1. Cs2AgAuTe2 (P-6m2), +0.5% uniaxial strain along [0001]: BEEF-vdW volume 40 Å3/atom
2. silicon carbide (Ama2, No. 40): DFT-PBEsol ΔE$_{f}$ 0.7 eV per atom; vs experimental value: SiC (3C, F-43m): formation enthalpy = -62.7 kJ/mol (298 K)
3. ZrNbMoIr (F-43m): MACE-MPA-0 (machine-learned potential) (remark: without LO-TO splitting) ω$_{max}$(Γ) 216 cm⁻¹
4. AgGaC$_{4}$P$_{2}$N$_{2}$ (Cmm2, No. 35): PET-OMAD-S (machine-learned potential) (remark: without LO-TO splitting) ω$_{max}$(Γ) 2241 cm⁻¹
5. Cs2KMoBrF5 (I4mm), +3% biaxial strain in the (001) plane: CHGNet 0.3.0+D3(BJ) (machine-learned potential) strain energy E$_{s}$ 5.585 meV per atom, avg. in-plane stress (+ = tension) 1.227 GPa
6. Nb2V3Cr (Cmmm): PET-OMat-S (machine-learned potential) ΔE$_{f}$ 0.1 eV per atom
7. SrSn$_{5}$Te$_{6}$ (C2/m, No. 12): DFT-PBEsol conduction-band effective mass 0.11 m_e
8. BaZnGe (P6$_{3}$/mmc, No. 194), constrained to the CaZnGe lattice: HISS (remark: without LO-TO splitting) ω$_{max}$(Γ) 256 cm⁻¹
9. zirconium trialuminide (P4/mmm, No. 123): rSCAN volume 18 Å3/atom; vs experimental value: Al3Zr (I4/mmm): volume = 17.28 Å³/atom (diffraction)
10. In$_{3}$Al$_{2}$P$_{3}$As$_{2}$ (Imm2, No. 44): PET-MAD-S 1.6 (machine-learned potential) volume 25 Å3/atom
11. TiSeHI (R3m, No. 160): PBEsol+DMFT largest screened d-shell local moment in the paramagnetic phase 0.045 μB, maximum equal-time d-shell moment 1.536 μB
12. Nb$_{4}$TiCN$_{4}$ (P$\bar{6}$m2, No. 187): DFT (r2SCAN) ΔE$_{f}$ -1.2 eV per atom
13. ordered Ga$_{0.75}$Al$_{0.25}$N (R3m, No. 160): r2SCAN+D3(BJ) ΔE$_{f}$ -0.9 eV per atom
14. In$_{7}$As$_{5}$Sb$_{2}$ (I$\bar{4}$m2, No. 119): CAM-B3LYP (remark: doubtful: the k-mesh, or the interpolation on it, may be too coarse) calculated lowest direct bandgap 3.353 eV
15. ordered In$_{0.6}$Al$_{0.4}$P (Imm2, No. 44): r2SCAN+D3(BJ) volume 23 Å3/atom
16. iron palladium (I4$_{1}$/amd, No. 141), +0.5% (001) biaxial strain: DFT (r2SCAN) a-axis length 3.778 Å, lattice parameter c 7.737 Å, D$_{calc}$ 9.761 g/cm3, mean nearest-neighbour (NN) spacing 2.671 Å, minimum first-shell coordination distance d$_{min}$ of Fe 2.671 Å, maximum distance from Fe to its first-shell neighbors 2.704 Å
17. BaCu$_{2}$O$_{2}$ (I4$_{1}$/amd, No. 141): DFT (r2SCAN) volume 16 Å3/atom; vs experimental value: volume = 16.48 Å³/atom (diffraction)
18. CuBiOTe (P4/nmm, No. 129), -0.75% uniaxial strain parallel to [100]: DFT (r2SCAN) lattice parameter c 9.674 Å, D$_{calc}$ 8.864 g/cm3, mean nearest-neighbour (NN) spacing 2.493 Å, minimum first-shell coordination distance d$_{min}$ of O 2.343 Å, maximum distance from O to its first-shell neighbors 2.354 Å, mean ε$_{trans}$ 0.233 %; vs experimental value: unstrained CuBiOTe (P4/nmm): a = 4.039, c = 9.527 Å (293 K, neutron powder diffraction)
19. Mn$_{3}$HgTe$_{4}$ (P1, No. 1), +3% uniaxial strain parallel to [010]: PET-OMat-S (machine-learned potential) volume 34 Å3/atom
20. H$_{2}$InI$_{5}$ (P1, No. 1): r2SCAN+D3(BJ) (remark: doubtful) conduction-band effective mass 4.22 m_e
21. platinum monoboride (P6$_{3}$/mmc, No. 194): DFT-PBEsol (remark: without LO-TO splitting) ω$_{max}$(Γ) 658 cm⁻¹
22. Cu$_{2}$InAlSeS$_{3}$ (P1, No. 1): r2SCAN+D3(BJ)-ATM calculated energy gap 1.1 eV
23. CsClF$_{6}$ (R$\bar{3}$, No. 148), under biaxial strain of +1.6% in the (0001) plane, other dimensions fixed: hybrid DFT (HSE06) calculated energy gap 4.6 eV
24. strontium hexafluorogermanate (Fm$\bar{3}$m, No. 225), -2.4% (111) biaxial strain: DFT (r2SCAN) strain energy E$_{s}$ 2.315 meV per atom, avg. in-plane stress (+ = tension) -0.827 GPa
25. Li$_{2}$GaO$_{2}$F (P$\bar{3}$m1, No. 164): DFT (r2SCAN) mean κ$_{lat}$ (T = 300 K) 9.569 W/m-K, in-plane (⊥ c) lattice thermal conductivity at room temperature 12.46 W/m-K, phonon thermal conductivity along the c-axis at room temperature 3.783 W/m-K, lattice thermal conductivity (κ$_{xx}$ + κ$_{yy}$ + κ$_{zz}$)/3 at room temperature with one isotope per element 9.668 W/m-K
26. Li$_{4}$CuNBr$_{2}$ (Immm, No. 71): DFT-PBEsol (remark: doubtful) average high-frequency dielectric constant 4.771, polarization-averaged long-wavelength refractive index 2.184
27. strontium disilicide (P6$_{3}$mc, No. 186): PET-MAD-S 1.6 (machine-learned potential) ΔE$_{f}$ -0.4 eV per atom; vs experimental value: SrSi2 (I41/amd): formation enthalpy = -120.9 kJ/mol (298 K, Knudsen effusion mass spectrometry and weight loss)
28. Zr2WN3 (P-3m1): rev-vdW-DF2 calculated energy gap 0.0 eV
29. ZnIr2Sn2 (P-3m1): hybrid DFT (HSE06) ΔE$_{f}$ -0.3 eV per atom
30. Rb$_{2}$LiAlH$_{6}$ (P$\bar{3}$m1, No. 164): DFT (LDA) average high-frequency dielectric constant 3.318, polarization-averaged long-wavelength refractive index 1.822, n$_{e}$ − n$_{o}$ 0.050
31. Ca$_{2}$PtPd (Fm$\bar{3}$m, No. 225): OFR2 (remark: doubtful) ⟨v$_{F}$⟩ 5.539 10⁵ m/s
32. osmium tetraphosphide (C222$_{1}$, No. 20), constrained to the FeP$_{4}$ lattice: hybrid DFT (HSE06) calculated lowest direct bandgap 1.872 eV; vs experimental value: unstrained OsP4 (h, triclinic, P-1): band gap = 0.6 eV (powder, 450 to 500 K, thermal gap, twice the resistivity activation energy, resistivity vs temperature)